{"formula": "monoclinic LiSbP₂Se₆", "sg": "P2₁", "xc": "r2SCAN+rVV10", "net moment [μB per atom]": 0.0}
{"formula": "rhombohedral Mg₂CoMoO₆", "sg": "R3", "xc": "r2SCAN+U", "net moment [μB per atom]": 0.0}
{"formula": "LiZnGe", "sg": "P-6m2", "xc": "r2SCAN", "resistivity at 300 K of a square wire 8 nm wide in r2SCAN [μΩ cm]": 34.6}
{"formula": "cubic lanthanum monotelluride", "sg": "Fm3̄m", "xc": "PET-OMat, quasi-harmonic to first order, on a structure that the potential relaxed and DFT didn't", "mean linear thermal expansion at 300 K by a learned potential [10⁻⁶/K]": 12.6, "mean linear thermal expansion from 300 to 1000 K by a learned potential [10⁻⁶/K]": 12.8, "mean Grüneisen parameter at 300 K by a learned potential": 1.68, "thermal pressure coefficient at 300 K by a learned potential [MPa/K]": 2.00, "thermal expansion along a at 300 K by a learned potential [10⁻⁶/K]": 12.6, "thermal expansion along b at 300 K by a learned potential [10⁻⁶/K]": 12.6, "lab value": "linear thermal expansion coefficient 18 10⁻⁶/K (293 to 573 K, X-ray)"}
{"formula": "tetragonal CeNiBN", "sg": "P4/nmm", "xc": "r2SCAN", "density [g/cm³]": 7.68, "energy above competing phases [meV/atom]": -16, "cohesive energy [eV/atom]": 6.01, "states at Fermi level [per eV per atom]": 0.54}
{"formula": "hexagonal La₇Cu", "sg": "P6̄m2", "xc": "r2SCAN", "volume [Å³ per atom]": 36}
{"formula": "Mg2GeS2Cl2", "sg": "P21/m", "xc": "r2SCAN", "volume [Å³ per atom]": 24}
{"formula": "Gd2SnO2I4", "sg": "I4/mmm", "xc": "r2SCAN+rVV10", "energy of formation [eV per atom]": -2.1}
{"formula": "tetragonal KLaO₂", "sg": "P4/nmm", "xc": "r2SCAN+rVV10", "density [g/cm³]": 3.79, "energy above competing phases [meV/atom]": 162, "cohesive energy [eV/atom]": 5.46, "lab value": "KLaO2 (α-NaFeO2 type, R-3m): density 4.72 g/cm³ (X-ray density)"}
{"formula": "KCO2(NO3)", "sg": "P1", "xc": "r2SCAN", "volume [Å³ per atom]": 16}
{"formula": "tetragonal dihafnium silicide", "sg": "I4/mcm", "xc": "PBEsol", "resistivity at 300 K [μΩ cm]": 22}
{"formula": "Ca(NH2)Br", "sg": "Imma", "xc": "r2SCAN", "energy of formation [eV per atom]": -1.2}
{"formula": "orthorhombic CaRhSi₂", "sg": "Cmcm", "xc": "PBEsol", "logarithmic mean energy of the phonons that couple [meV]": 10.6, "London penetration depth without defects [nm]": 52, "coherence length without defects [nm]": 106, "spread of the superconducting gap over the Fermi surface [%]": 62, "product of λ and the phonons' mean square energy [meV²]": 269}
{"formula": "rhombohedral Li₂AuGa₂", "sg": "R3̄m", "xc": "r2SCAN", "net moment [μB per atom]": 0.0}
{"formula": "cubic La₄As₃", "sg": "I4̄3d", "xc": "r2SCAN+rVV10", "density [g/cm³]": 6.70, "energy above competing phases [meV/atom]": 21, "cohesive energy [eV/atom]": 5.28, "states at Fermi level [per eV per atom]": 1.05}
{"formula": "βII-lithium orthovanadate", "xc": "r2SCAN", "electronic permittivity by r2SCAN": 3.06}
{"formula": "orthorhombic Ag₂InS₂I", "sg": "Pnma", "xc": "r2SCAN+rVV10, an upper bound", "barrier to reversing the polarisation [meV per atom]": 0.0}
{"formula": "orthorhombic ZrC₂N₂S₃", "sg": "Imm2", "xc": "a learned potential, harmonic, on a structure that the potential relaxed and DFT didn't", "lowest optical phonon at Γ (negative if imaginary) by a learned potential [cm⁻¹]": 18, "highest phonon at Γ without the LO shift by a learned potential [cm⁻¹]": 1998, "lowest phonon among the waves that double the cell (negative if imaginary) by a learned potential [cm⁻¹]": 11, "top of the phonon spectrum by a learned potential [cm⁻¹]": 2006}
{"formula": "orthorhombic K₂CuP", "sg": "Cmcm", "case": "temperature: 300", "xc": "Boltzmann equation in PET-MAD, on a structure that the potential relaxed and DFT didn't", "share of the lattice thermal conductivity that is tunnelling between modes at 300 K by the Boltzmann equation in a learned potential [%]": 15, "share of the heat-carrying phonons' scattering that is by four-phonon collisions at 300 K by the Boltzmann equation in a learned potential [%]": 17, "free path beyond which half of the heat is carried at 300 K by the Boltzmann equation in a learned potential [nm]": 6.9}
{"formula": "tetragonal BaSeS₂", "sg": "P4̄2₁m", "xc": "r2SCAN+rVV10", "net moment [μB per atom]": 0.0}
{"formula": "Sc3As2Te", "sg": "P-3m1", "xc": "r2SCAN", "resistivity at 300 K of a square wire 8 nm wide in r2SCAN [μΩ cm]": 37.2}
{"formula": "chalcopyrite lithium thioindate", "xc": "r2SCAN", "theoretical band gap [eV]": 2.7, "lab value": "LiInS2 (Pna21): band gap 3.56 eV (295 K, optical transmittance)"}
{"formula": "orthorhombic CaRhSn₂", "sg": "Cmcm", "xc": "r2SCAN", "energy of formation [eV per atom]": -0.7}
{"formula": "rhombohedral Li₂Mg₂In", "sg": "R3̄m", "xc": "r2SCAN", "density [g/cm³]": 3.01, "energy above competing phases [meV/atom]": 48, "cohesive energy [eV/atom]": 1.98, "states at Fermi level [per eV per atom]": 0.23}